{"formula": "Fr5BrClI3", "sg": "P1", "case": "P1 order with 40% unlike pairs", "xc": "PET-MAD-S 1.6 (machine-learned potential)", "V/N [Å3/atom]": 55.6}
{"formula": "CuInSn", "sg": "P4/nmm", "xc": "PET-OMAD-S (machine-learned potential)", "V/N [Å3/atom]": 21.0}
{"formula": "monoclinic ordered Rh₅Sn₀.₅Ge₂.₅", "sg": "Pm", "case": "under biaxial strain of -1.5% in the (001) plane", "xc": "GGA-PBEsol", "V/N [Å3/atom]": 14.0}
{"formula": "cubic In₂SnF₆", "sg": "Fm3̄m", "xc": "PET-MAD-S 1.6 (machine-learned potential)", "V/N [Å3/atom]": 18.0}
{"formula": "rhombohedral Ag₃CuBr₈", "sg": "R3̄m", "case": "at a pressure of 4 GPa", "xc": "GFN1-xTB (tight binding)", "V/N [Å3/atom]": 23.9}
{"formula": "thiourea (CH4N2S)", "sg": "Pnma", "measured": "volume = 11.27 Å³/atom (diffraction)", "xc": "rVV10", "V/N [Å3/atom]": 10.5}
{"formula": "monoclinic Ba₂SnO₂S₂", "sg": "P2₁/m", "xc": "LAK", "V/N [Å3/atom]": 24.5}
{"formula": "2H-molybdenum(IV) telluride", "sg": "P6₃/mmc", "measured": "volume = 24.96 Å³/atom (diffraction)", "xc": "LDA", "V/N [Å3/atom]": 24.1}
{"formula": "YPd2Ge2", "sg": "P4/nmm", "xc": "SOGGA11", "V/N [Å3/atom]": 19.0}
{"formula": "tetragonal Li₂LaSi₂", "sg": "P4/mmm", "xc": "AM05", "V/N [Å3/atom]": 19.8}
{"formula": "monoclinic NaLi₂Y₃S₆", "sg": "C2/m", "xc": "GGA-PBEsol", "V/N [Å3/atom]": 20.5}
{"formula": "monoclinic Li₂CrI₄", "sg": "C2/m", "xc": "r²SCAN", "V/N [Å3/atom]": 30.5}